First-principles data

At the DFT (r2SCAN) level, layered hexagonal (held flat) GaN with In on 33.3% of the cation sites (clamped to the wurtzite phase's (0001) plane at 0% biaxial strain, one quasi-random Ga32In16N48 cell) (remark: not checked against measurements) shows a lattice constant a of 3.304 Å and a lattice constant c of 5.341 Å.
At the DFT (r2SCAN) level, Pd5Al3 (Pbam) (axes c < a < b) shows a lattice constant a of 5.378 Å, a lattice constant b of 10.507 Å and a lattice constant c of 4.048 Å. When it is measured, a = 5.35, b = 10.41, c = 4.03 Å (diffraction, on the paper's own axes).
At the DFT (r2SCAN) level, Sr2Cu2O5 (Pbam) (axes c < a < b) shows a lattice constant a of 5.481 Å, a lattice constant b of 10.890 Å and a lattice constant c of 3.701 Å. Experimentally, Sr2Cu2O5 (Pbam) has a = 5.424, b = 10.837, c = 3.731 Å (powder X-ray diffraction, on the paper's own axes).
At the r2SCAN+rVV10 level, Be-doped wurtzite GaN with 18.8% cation substitution and compensating N vacancies on 6.25% of N sites (stress-free, one quasi-random Ga39Be9N45 cell) (remark: not checked against measurements) shows a lattice constant a of 3.139 Å and a lattice constant c of 5.099 Å.
According to DFT (LDA), wurtzite Al0.75Sc0.25N alloyed with Ga at 50% of the cation sites (stress-free, one quasi-random Ga24Sc12Al12N48 cell) has a lattice constant a of 3.223 Å and a lattice constant c of 5.094 Å.
According to DFT (PBEsol), nonpolar layered hexagonal Al0.75Sc0.25N in which the layers are held flat, beryllium substitutes for 6.25% of the cations and 2.08% of the nitrogen sites are left empty to compensate (stress-free, one quasi-random Al33Sc12Be3N47 cell) (remark: not checked against measurements) has a lattice constant a of 3.396 Å and a lattice constant c of 4.223 Å.
According to DFT (r2SCAN), wurtzite ZnO with Mg on 50% of the cation sites (stress-free, one quasi-random Zn24Mg24O48 cell) (remark: not checked against measurements) has a lattice constant a of 3.254 Å and a lattice constant c of 5.151 Å.
According to DFT (PBEsol), Ca/Ti co-doped zinc-blende AlN (25% Ca and 25% Ti, as fractions of cation sites) (stress-free, one quasi-random Al24Ca12Ti12N48 cell) (remark: not checked against measurements) has a lattice constant a of 4.630 Å.
According to DFT (LDA), rutile TiO2 with 2 Sc for Ti and 2 Cl for O in 8 formula units (lowest arrangement found, stress-free, space group Imma, the ideal rutile cell's axes a ≤ b) (remark: not checked against measurements) has a lattice constant a of 4.742 Å, a lattice constant b of 4.742 Å, a lattice constant c of 3.058 Å, a volume per formula unit of 34.18 Å³ and a largest deviation of a cell angle from 90° of 6.1 degrees.
According to DFT (r2SCAN), SrAu3Al2 (Pnma) (axes b < c < a) has a lattice constant a of 13.212 Å, a lattice constant b of 5.515 Å and a lattice constant c of 6.900 Å.
According to DFT (r2SCAN), SrNiIn4 (Cmcm) (axes a < c < b) has a lattice constant a of 4.486 Å, a lattice constant b of 17.152 Å and a lattice constant c of 7.331 Å.
At the DFT (PBEsol) level, wurtzite AlN alloyed with La at 33.3% of the cation sites ((0001) film at +1% biaxial strain, one quasi-random Al32La16N48 cell) (remark: not checked against measurements) shows a lattice constant a of 3.410 Å and a lattice constant c of 5.340 Å.
At the r2SCAN+rVV10 level, Ga/Nb-substituted SrTiO3 in the perovskite structure (1 Ti-site Ga and 1 Ti-site Nb per 4 f.u.) (lowest arrangement found, stress-free, space group P4, pseudocubic axes a ≤ b ≤ c) (remark: not checked against measurements) shows a lattice constant a of 3.897 Å, a lattice constant b of 3.897 Å, a lattice constant c of 3.951 Å, a volume per formula unit of 60.01 Å³ and a mean bond angle at the anions that join octahedra of 172.1 degrees.
At the DFT (PBEsol) level, perovskite CaTiO3 with 1 Ga for Ti and 1 F for O in 8 formula units (lowest arrangement found, stress-free, space group P1, pseudocubic axes a ≤ b ≤ c) (remark: not checked against measurements) shows a lattice constant a of 3.787 Å, a lattice constant b of 3.802 Å, a lattice constant c of 3.836 Å, a volume per formula unit of 55.21 Å³, a mean bond angle at the anions that join octahedra of 153.2 degrees and a largest deviation of a cell angle from 90° of 1.2 degrees.
At the DFT (r2SCAN) level, Mg/Si co-doped zinc-blende GaN (25% Mg and 25% Si, as fractions of cation sites) (stress-free, one quasi-random Ga24Mg12Si12N48 cell) (remark: not checked against measurements) shows a lattice constant a of 4.456 Å.
At the DFT (PBEsol) level, AlN (wurtzite), Sc content 16.7% of all cation sites, Sc in alternate (0001) layers only (stress-free, Al40Sc8N48 cell) shows a lattice constant a of 3.184 Å and a lattice constant c of 5.015 Å.